Calculated properties

Within HSE06+D3(BJ), rhombohedral CaCl2 (No. 166) is found to have a computed energy band gap of 6.7 eV. Experiment gives CaCl2 (Pnnm) a band gap of 10.5 eV (single crystal, XPS and quantum yield).
Within DFT-PBEsol, tetragonal K2AgNbO4 (No. 82) is found to have a crystallographic density D_x of 3.768 g/cm³, an average nearest-neighbor distance of 2.106 angstrom, an a-axis length of 5.631 angstrom, a c-axis lattice parameter of 9.534 angstrom and an avg. NN distance at the Ag site (4 neighbors) of 2.304 angstrom.
tetragonal ZrTe (No. 129) was studied in DFT (LDA), where its volume per atom equals 23 Å³/atom. Experimentally, ZrTe (P-6m2) has a volume of 23.68 Å³/atom (diffraction).
Within DFT-HSE06, tetragonal Al4PAs2Sb (No. 115) is found to have a computed energy band gap of 1.7 eV.
Within HSE06+D3, monoclinic NS (No. 14) (under 3 GPa pressure) (remark: doubtful: a label or description may not fit the structure that was computed) is found to have a computed energy band gap of 2.8 eV.
Within PBEsol+U, cubic BaSrCrTaO6 (No. 216) (remark: not the ground state) is found to have a largest local magnetic moment (spin contribution) of 2.771 Bohr magnetons.
Within PET-OMat-S (machine-learned potential), orthorhombic HfZrCoNi (No. 38) is found to have a formation energy from the elements of -0.4 eV per atom.
Within B3PW91, rhombohedral CS2 (No. 167) (under 8 GPa pressure) is found to have a computed smallest direct gap of 3.077 eV.
orthorhombic GeC (No. 44) was studied in PBEsol+D3(BJ) (remark: doubtful: the gap is so narrow that the bands may be crossed or inverted), where its computed smallest direct gap equals 1.547 eV.
Pb3Hf2O7 (I4/mmm) was studied in DFT-PBEsol, where its formation energy from the elements equals -2.3 eV per atom.
RbScTe2 (P63/mmc) was studied in DD-PBE0, where its computed smallest direct gap equals 2.281 eV.
Within DFT-PBEsol, monoclinic Ba2YZrO6 (No. 12) is found to have a Debye characteristic temperature from elastic data of 398.9 K.
Within DFT (LDA), AuGaSe2 (P42/m) is found to have a computed energy band gap of 1.6 eV.
Within DFT-PBEsol, rhombohedral Ti2InB6 (No. 166) is found to have a computed energy band gap of 0.0 eV.
trigonal AgSnGaF6 (No. 143) (+1.5% biaxial strain parallel to (0001)) was studied in DFT-PBEsol, where its lowest zone-center optical phonon frequency (negative if imaginary) equals 68.18 1/cm, its orientationally averaged electronic relative permittivity ε_r,∞ equals 3.187, its n_avg (long-wavelength limit, mean over directions) equals 1.785 and its birefringence (n_e − n_o) equals -0.103.
Within MACE-MPA-0+D3(BJ) (machine-learned potential), tetragonal ScHfTaO6 (No. 102) (remark: without LO-TO splitting) is found to have a maximum zone-center phonon frequency (no LO-TO splitting) of 812 1/cm.
TaSc2Ru3 (P4/mmm) was studied in WC, where its density of states within about 0.2 eV of the Fermi energy equals 0.305 states/eV per atom.
Within DFT-r2SCAN, cubic TaRuBi (No. 216) is found to have a computed energy band gap of 0.9 eV.
monoclinic BaNi2Si2 (No. 12) was studied in DFT-r2SCAN, where its avg. NN distance at the Si site (4 neighbors) equals 2.264 angstrom.
zinc-blende BeTe was studied in r²SCAN+D3(BJ)-ATM, where its computed energy band gap equals 2.3 eV. As measured, it has a band gap of 2.8 eV (zinc blende, 300 K, indirect, optical reflection).
Tl2SeI4 (I4/mmm) was studied in PET-OMAD-S (machine-learned potential), where its formation energy from the elements equals -0.5 eV per atom.
cubic ScZrRuCo (No. 216) was studied in DFT (LDA), where its density of states within about 0.2 eV of the Fermi energy equals 0.498 states/eV per atom, its mean Fermi speed equals 3.626 10⁵ m/s, its modulus of rigidity (Hill average) equals 68.83 GPa, its E_Hill equals 182.8 GPa, its elastic constant C11 equals 283.7 GPa and its elastic constant C12 equals 123.2 GPa.
triclinic RbScTeSe (No. 1) was studied in vdW-DF3-opt1 (remark: doubtful: it includes the strain energy of another functional's geometry), where its RbScTe2–RbScSe2 mixing energy (R-3m endmembers as reference) equals 17.05 meV/atom.
Within PBEsol+D4, tetragonal AlInN2 (No. 115) (+3% strain applied along the [100] axis) is found to have a strain energy of 7.184 meV/atom and an axial stress under uniaxial loading (tensile positive) of 6.011 GPa.
trigonal BaLaPd2P2 (No. 164) (under 3 GPa pressure) was studied in optB86b-vdW, where its volume per atom equals 22 Å³/atom.
Within AM05, rhombohedral MgSc2SnO6 (No. 146) (under 12 GPa pressure) is found to have a computed energy band gap of 4.3 eV.
Mg7Zn (P-6m2) was studied in BEEF-vdW, where its formation energy from the elements equals 0.0 eV per atom.
tetragonal YLuHgO2 (No. 107) was studied in DFT-HSE06, where its formation energy from the elements equals -2.6 eV per atom.
CaF2-type PtGa2 was studied in DFT-HSE06, where its lowest zone-center optical phonon frequency (negative if imaginary) equals 163.4 1/cm.
Lu2H2ClI3 (P3m1) was studied in DD-PBE0, where its computed energy band gap equals 4.5 eV.
rhombohedral InAu2Sb (No. 166) (+2.4% [1-100] uniaxial strain, lateral dimensions fixed) was studied in HSEsol, where its density of states within about 0.2 eV of the Fermi energy equals 0.383 states/eV per atom, its mean Fermi speed equals 12.35 10⁵ m/s, its strain energy equals 4.743 meV/atom and its axial stress under uniaxial loading (tensile positive) equals 2.825 GPa.
Within DFT-HSE06, rhombohedral Mg2Cd3STe4 (No. 160) is found to have an a-axis length of 4.504 angstrom, a c-axis lattice parameter of 55.39 angstrom, a crystallographic density D_x of 4.753 g/cm³ and an average nearest-neighbor distance of 2.729 angstrom.